Computed values

rhombohedral Al2AsP (R3m) by LDA => shear modulus (Hill average) 43.73 GPa, Young's modulus (Hill average) 110.9 GPa, elastic constant C11 146.6 GPa, elastic constant C12 50.97 GPa, elastic constant C13 41.69 GPa
K4HF3 (P4/mmm) by SevenNet-0 (machine-learned potential) => shear modulus (Hill average) 13.01 GPa, Young's modulus (Hill average) 32.86 GPa, elastic constant C11 39.68 GPa, elastic constant C12 17.58 GPa, elastic constant C13 12.30 GPa, elastic constant C33 43.95 GPa
tetragonal CuMnTiV (P4mm) by PET-OMat-S (machine-learned potential) => shear modulus (Hill average) 45.23 GPa, Young's modulus (Hill average) 123.8 GPa, elastic constant C11 259.7 GPa, elastic constant C12 105.5 GPa, elastic constant C13 138.9 GPa, elastic constant C33 163.6 GPa
tetragonal Pb3S2Se2Zn (I4/mmm) by PET-OMAD-S (machine-learned potential) => shear modulus (Hill average) 22.07 GPa, Young's modulus (Hill average) 58.26 GPa, elastic constant C11 121.2 GPa, elastic constant C12 15.99 GPa, elastic constant C13 23.18 GPa, elastic constant C33 118.9 GPa
Fe2PtPd (I4/mmm) by EAM (force field) => shear modulus (Hill average) 55.79 GPa, Young's modulus (Hill average) 152.8 GPa, elastic constant C11 256.5 GPa, elastic constant C12 172.2 GPa, elastic constant C13 179.1 GPa, elastic constant C33 201.5 GPa
monoclinic Hf3O8Zr (Cm) by SevenNet-l3i5 (machine-learned potential) => shear modulus (Hill average) 47.98 GPa, Young's modulus (Hill average) 131.1 GPa, Poisson's ratio (Hill average) 0.366, longitudinal speed of sound in a polycrystal 5.689 km/s, transverse speed of sound in a polycrystal 2.612 km/s, elastic Debye temperature 356.5 K
NiZnO2 (P1) by rigid-ion Morse (force field) (remark: doubtful: it relaxed to a cell whose proportions differ from the given one's by over 8%) => shear modulus (Hill average) 49.26 GPa, Young's modulus (Hill average) 134.0 GPa, highest zone-centre vibration of the computed cell 670.0 cm⁻¹, Poisson's ratio (Hill average) 0.360, longitudinal speed of sound in a polycrystal 6.140 km/s, transverse speed of sound in a polycrystal 2.873 km/s
Ni8Ge5Si3 (Pm) by SevenNet-0 (machine-learned potential) => shear modulus (Hill average) 32.09 GPa, Young's modulus (Hill average) 89.50 GPa, Poisson's ratio (Hill average) 0.395, longitudinal speed of sound in a polycrystal 5.032 km/s, transverse speed of sound in a polycrystal 2.100 km/s, elastic Debye temperature 300.2 K
C (Fd-3m) by WC => shear modulus (Hill average) 528.1 GPa, Young's modulus (Hill average) 1139 GPa, elastic constant C11 1074 GPa, elastic constant C12 139.4 GPa, elastic constant C44 573.1 GPa; vs measured: shear modulus 530 GPa (diamond), Young's modulus 1200 GPa (diamond, natural diamond), C11 1076 GPa (diamond, single crystal, 298 K, adiabatic), C12 124 GPa (cubic, single crystal), C44 576 GPa (diamond, single crystal, 298 K, adiabatic)
MgCdO2 (P3m1) by r²SCAN => shear modulus (Hill average) 30.60 GPa, Young's modulus (Hill average) 84.05 GPa, elastic constant C11 143.8 GPa, elastic constant C12 83.44 GPa, elastic constant C13 89.58 GPa
HgPbO3 (R32) by SevenNet-l3i5 (machine-learned potential) => shear modulus (Hill average) 21.06 GPa, Young's modulus (Hill average) 59.24 GPa, elastic constant C11 159.9 GPa, elastic constant C12 117.9 GPa, elastic constant C13 74.55 GPa, elastic constant C33 124.0 GPa
trigonal Te (P3221) by MACE-MPA-0 (machine-learned potential) (remark: doubtful: it relaxed to a cell whose proportions differ from the given one's by over 8%) => shear modulus (Hill average) 10.02 GPa, Young's modulus (Hill average) 27.84 GPa, elastic constant C11 73.74 GPa, elastic constant C12 25.80 GPa, elastic constant C44 5.08 GPa, Poisson's ratio (Hill average) 0.389; vs measured: shear modulus 16.7 GPa (A8), Young's modulus 41.4 GPa, C11 32.6 GPa (at room temperature, on a single crystal), C12 9.1 GPa (single crystal), C44 31.8 GPa (single crystal), Poisson's ratio 0.33 (hexagonal)
orthorhombic Mn3Sb2Ta3 (Pmm2) by PET-OMat-S (machine-learned potential) => shear modulus (Hill average) 60.17 GPa, Young's modulus (Hill average) 150.8 GPa
Ta2As3 (C2/m) by SevenNet-l3i5 (machine-learned potential) => shear modulus (Hill average) 42.97 GPa, Young's modulus (Hill average) 113.2 GPa, Poisson's ratio (Hill average) 0.317, longitudinal speed of sound in a polycrystal 3.963 km/s, transverse speed of sound in a polycrystal 2.053 km/s, elastic Debye temperature 255.9 K
hexagonal Fe2Y (P63/mmc) by SevenNet-l3i5 (machine-learned potential) => shear modulus (Hill average) 30.34 GPa, Young's modulus (Hill average) 82.40 GPa, elastic constant C11 139.3 GPa, elastic constant C12 78.09 GPa, elastic constant C13 75.50 GPa, elastic constant C33 132.2 GPa
trigonal Ge2Si (P3m1) by PBEsol => shear modulus (Hill average) 53.87 GPa, Young's modulus (Hill average) 131.3 GPa, elastic constant C11 157.4 GPa, elastic constant C12 43.60 GPa, elastic constant C13 33.03 GPa
Fe3CoNi8 (Pmmm) by SevenNet-l3i5 (machine-learned potential) => shear modulus (Hill average) 84.17 GPa, Young's modulus (Hill average) 221.0 GPa, Poisson's ratio (Hill average) 0.313, longitudinal speed of sound in a polycrystal 5.946 km/s, transverse speed of sound in a polycrystal 3.105 km/s, elastic Debye temperature 464.6 K
fluorite-type CoSi2 (Fm-3m) by GFN1-xTB (tight binding) => shear modulus (Hill average) 42.34 GPa, Young's modulus (Hill average) 117.5 GPa, elastic constant C11 215.4 GPa, elastic constant C12 152.9 GPa, elastic constant C44 51.90 GPa; vs measured: Young's modulus 160 GPa, C11 225 GPa (single crystal, 298 K, ultrasonic), C12 138 GPa (single crystal, 298 K, ultrasonic), C44 84 GPa (single crystal, 298 K, ultrasonic)
rhombohedral C5Si4Sn (R3m) by PET-OMAD-S (machine-learned potential) => shear modulus (Hill average) 143.8 GPa, Young's modulus (Hill average) 344.7 GPa, elastic constant C11 398.5 GPa, elastic constant C12 104.1 GPa, elastic constant C13 58.86 GPa, elastic constant C33 476.0 GPa
tetragonal Cd3STe2 (I-4m2) by MACE-MPA-0 (machine-learned potential) => shear modulus (Hill average) 13.20 GPa, Young's modulus (Hill average) 35.55 GPa, elastic constant C11 61.44 GPa, elastic constant C12 20.38 GPa, elastic constant C13 33.50 GPa, elastic constant C33 49.95 GPa
trigonal As2Ga3P (P3m1), at the lattice parameters of In3PAs2 by PBE (remark: doubtful: the k-mesh, or the interpolation on it, may be too coarse) => shear modulus (Hill average) 25.79 GPa, Young's modulus (Hill average) 51.68 GPa, elastic constant C11 52.11 GPa, elastic constant C12 3.23 GPa, Poisson's ratio (Hill average) 0.002, longitudinal speed of sound in a polycrystal 3.699 km/s
rhombohedral Ca3CdCe3Pb (R-3m) by MACE-MPA-0 (machine-learned potential) => shear modulus (Hill average) 18.66 GPa, Young's modulus (Hill average) 46.40 GPa, elastic constant C11 58.26 GPa, elastic constant C12 19.57 GPa, elastic constant C13 11.06 GPa, elastic constant C33 71.10 GPa
vacancy-ordered double perovskite Cl6Cs2Hf by PBE => shear modulus (Hill average) 4.39 GPa, Young's modulus (Hill average) 11.27 GPa, elastic constant C11 13.54 GPa, elastic constant C12 6.18 GPa, elastic constant C44 4.94 GPa
epsilon-FeSi (P213) by r²SCAN => shear modulus (Hill average) 167.5 GPa, Young's modulus (Hill average) 409.3 GPa, elastic constant C11 447.2 GPa, elastic constant C12 143.9 GPa, elastic constant C44 179.0 GPa; vs measured: shear modulus 116.5 GPa (ultrasonic interferometry with synchrotron X-rays), Young's modulus 310 GPa, C11 316.7 GPa (single crystal, 300 K), C12 112.9 GPa (single crystal, 292.8 K, ultrasonic pulse-echo), C44 139.2 GPa (single crystal, 6.5 K, ultrasonic pulse-echo)